- BaFe4InO7 (space group P2_1): r²SCAN+U density-of-states mass of conduction electrons 0.25 m₀, 300 K effective density of conduction-band states N_C 3.1e+18 cm^-3, energy difference from the first conduction band to the next with the same spin 1.24 eV, energy distance to the bottom of the conduction band of opposite spin 0.16 eV, hole effective mass m_h* 24 m₀, hole DOS effective mass 16 m₀
- Sc4SnN2S (space group P-6m2): r²SCAN volume-normalised absorption cross-section of a small spherical particle in water over 400–700 nm 21 μm²/μm³, volume-normalised absorption cross-section of a small spherical particle in water over 700–1350 nm 5.3 μm²/μm³
- monoclinic CuMnO2: HSE max. abs. magnetic moment per Mn atom (within atomic spheres) 3.36 μ_B; vs experimental value: ordered moment = 3.03 μB (for Mn, 4 K, neutron powder diffraction)
- La5BiSb4 (space group R-3m): r²SCAN+rVV10 shear modulus G 32.7 GPa, Young's modulus of elasticity 82.2 GPa, Poisson's ratio (μ) 0.26, density 6.57 g/cm³, K 56.3 GPa, universal anisotropy 1.5
- KAgZnCl5 (space group C2/c): r²SCAN+rVV10 conduction-band effective mass 0.82 m₀
- CaPd4Si4 (space group P4_2/nmc): r²SCAN bare plasma frequency ω_pl 3.86 eV, rms electron group velocity at E_F 5.54 ×10⁵ m/s, product of resistivity and mean free path 19.8 ×10⁻¹⁶ Ω m², ω_p,min 3.70 eV, max. plasma freq. 4.18 eV, ρλ product along the best axis 17.5 ×10⁻¹⁶ Ω m²
- AgPtPS2 (space group Cmc21): r²SCAN elastic constant C11 163 GPa, elastic constant C12 91.4 GPa, elastic constant C13 55.4 GPa, elastic constant C22 164 GPa, elastic constant C23 70.8 GPa, elastic constant C33 227 GPa
- Y2RuGa2 (space group C2/m): r²SCAN mean Y Bader volume 17.0 Å³, mean Ru Bader volume 24.4 Å³, mean Ga Bader volume 23.4 Å³
- ZrTi2Ni9 (space group R-3m): r²SCAN shear modulus G 95.1 GPa, Young's modulus of elasticity 247 GPa, Poisson's ratio (μ) 0.30, density 8.34 g/cm³, K 204 GPa, universal anisotropy 0.16
- C14H20Cl2N4O4 (space group P-1): r²SCAN+rVV10 electron occupation of the 2p subshell per nitrogen atom 3.0, mean energy of the filled nitrogen 2p states measured from the valence band edge -4.31 eV, electron occupation of the 3p subshell per chlorine atom 5.1, mean energy of the filled chlorine 3p states measured from the valence band edge -3.31 eV
- C4H16B2N2 (space group P-1): r²SCAN+rVV10 shear modulus G 6.7 GPa, Young's modulus of elasticity 16.4 GPa, Poisson's ratio (μ) 0.22, density 1.04 g/cm³, K 9.6 GPa, universal anisotropy 0.79
- BaLaNiSe3 (space group Cmcm): r²SCAN+rVV10 calculated energy band gap 0.42 eV
- SrMnO2Cl (space group Cmcm): r²SCAN+U V/N 18.4 Å^3/atom
- C13H18N6O (space group P-1): r²SCAN+rVV10 electron occupation of the 2p subshell per carbon atom 2.7, mean energy of the filled carbon 2p states measured from the valence band edge -5.42 eV, electron occupation of the 1s subshell per hydrogen atom 0.7, mean energy of the filled hydrogen 1s states measured from the valence band edge -5.76 eV, electron occupation of the 2p subshell per oxygen atom 4.8, mean energy of the filled oxygen 2p states measured from the valence band edge -3.56 eV
- LaAgMgFeO6 (space group Pc): r²SCAN+U mean atomic spin moment of iron including its induced spin density 4 μ_B
- Rb4Pu3ZrS8 (space group R-3m): r²SCAN+rVV10 N(E_F) 0.54 per eV per atom
- Rb3Tl4Cl8 (space group C2/m): r²SCAN+rVV10 shifted to the HSE06 gap calculated onset energy in excess of the band gap E_g 0.07 eV, E_onset (direct absorption, α = 10/μm) 4.00 eV, α_dir(589 nm) 1.3 per μm, η_max of an ideal 0.5 μm thick solar cell (direct transitions only) 6.0 %
- CsRbPtSe2 (space group Imm2): r²SCAN+rVV10 ΔH_f -1.06 eV/atom
- Sr5Ca24 (space group I-43m): r²SCAN ΔH_f 0.03 eV/atom
- Ba3CaP2Br2 (space group Cm): r²SCAN+rVV10 shifted to the HSE06 gap refractive index at 589 nm normal to the bc plane 2.62, n (E ∥ b, λ = 589 nm) 2.77, real part of the refractive index for E ∥ c at 589 nm 2.77
- La3ScNi8 (space group R3m): r²SCAN electron occupation of the 3d subshell per nickel atom 8.8, mean energy of the filled nickel 3d states measured from the Fermi level -1.96 eV
- KNaNpCl6 (space group P-31c): r²SCAN+rVV10 V/N 30.5 Å^3/atom
- Rb2Mo(IO3)6 (space group R-3): r²SCAN electron occupation of the 2p subshell per oxygen atom 4.8, mean energy of the filled oxygen 2p states measured from the valence band edge -4.02 eV
- ScRh2Ge (space group I4/mmm): r²SCAN V/N 14.9 Å^3/atom
- Cu2Au4AlSn (space group R-3m): r²SCAN elastic constant C11 180 GPa, elastic constant C12 112 GPa, elastic constant C13 101 GPa, elastic constant C33 110 GPa, elastic constant C44 17.6 GPa, elastic constant C14 -23.4 GPa
- Cs2AgLuBr6 (space group Fm-3m): r²SCAN+rVV10 electron occupation of the 5p subshell per cesium atom 6.0, mean energy of the filled cesium 5p states measured from the valence band edge -7.09 eV, electron occupation of the 4d subshell per silver atom 9.9, mean energy of the filled silver 4d states measured from the valence band edge -1.93 eV, electron occupation of the 5d subshell per lutetium atom 1.9, electron occupation of the 4f subshell per lutetium atom 14
- BaAlNbO5 (space group C2/c): r²SCAN ΔH_f -3.17 eV/atom
- Ba4GaNbO8 (space group P2_1/c): r²SCAN density-of-states mass of conduction electrons 4.1 m₀, 300 K effective density of conduction-band states N_C 2.1e+20 cm^-3, ΔE to next CB 0.00 eV, hole effective mass m_h* 13 m₀, hole DOS effective mass 11 m₀, hole effective density of states (Nv) at 300 K 9.3e+20 cm^-3
- Pd4Au3Ga (space group I4/mmm): r²SCAN average Bader charge of Pd -0.06 e, average Bader charge of Au -0.17 e, average Bader charge of Ga 0.74 e
- Sc5NiIn4 (space group P4/mmm): r²SCAN bulk modulus K 78 GPa
- cubic Ag2O (space group Pn-3m): r²SCAN (remark: elastically unstable) density 7.15 g/cm³; vs experimental value: density = 7.143 g/cm³
- Sr2MgSnS5 (space group Cmc2_1): r²SCAN d_NN(Sn–S) 2.36 angstrom, d_NN(Mg–S) 2.44 angstrom, d_NN(Sr–S) 2.94 angstrom